{"formula": "rock-salt CaTe", "sg": "Fm-3m", "xc": "r2SCANh", "lattice constant a [Å]": 6.381, "experiment": "a = 6.345 Å (rocksalt)"}
{"formula": "rock-salt CrN", "sg": "Fm-3m", "xc": "r2SCANh", "lattice constant a [Å]": 4.146, "experiment": "a = 4.15 Å (B1-NaCl, bulk)"}
{"formula": "rock-salt BaTe", "sg": "Fm-3m", "xc": "AM05", "lattice constant a [Å]": 6.986, "experiment": "a = 6.99 Å (rock-salt, 298 K)"}
{"formula": "orthorhombic SrHfO3", "sg": "#62", "xc": "PBE0", "lattice constant a [Å]": 5.801, "lattice constant b [Å]": 8.166, "lattice constant c [Å]": 5.764, "experiment": "a = 4.069 Å (perovskite, pseudocubic cell, on the paper's own axes)"}
{"formula": "monoclinic MoO2", "sg": "#14", "xc": "vdW-DF3-opt2", "lattice constant a [Å]": 5.549, "lattice constant b [Å]": 4.878, "lattice constant c [Å]": 5.639, "cell angle β [degrees]": 120.09, "experiment": "a = 5.611, b = 4.856, c = 5.628 Å (monoclinic, on the paper's own axes)"}
{"formula": "tetragonal Pt2Si", "xc": "r2SCAN meta-GGA", "lattice constant a [Å]": 3.945, "lattice constant c [Å]": 5.952, "experiment": "a = 3.933, c = 5.91 Å (α, ZrH2 type, at 34 at.% Si)"}
{"formula": "enargite-type Cu3PS4", "xc": "revPBE", "lattice constant a [Å]": 7.360, "lattice constant b [Å]": 6.409, "lattice constant c [Å]": 6.135, "experiment": "a = 7.289, b = 6.334, c = 6.083 Å (single crystal, 296 K, single-crystal XRD, on the paper's own axes)"}
{"formula": "C15 MgCu2", "xc": "revPBE", "lattice constant a [Å]": 7.104, "experiment": "a = 7.021 Å (diffraction)"}
{"formula": "hexagonal ReB2", "xc": "r2SCANh", "lattice constant a [Å]": 2.894, "lattice constant c [Å]": 7.452, "experiment": "a = 2.901, c = 7.482 Å (hexagonal ReB2 type, powder X-ray diffraction)"}
{"formula": "cubic BeTe", "sg": "#216", "xc": "DFT-LDA", "lattice constant a [Å]": 5.556, "experiment": "a = 5.58 Å (zincblende (B3))"}
{"formula": "rhombohedral Be2SiO4", "sg": "#148", "xc": "DFT (PBE)", "lattice constant a [Å]": 12.575, "lattice constant c [Å]": 8.315, "experiment": "a = 12.45, c = 8.23 Å (phenakite)"}
{"formula": "hexagonal W5B21", "sg": "#176", "xc": "PBE+D3", "lattice constant a [Å]": 8.936, "lattice constant c [Å]": 6.316}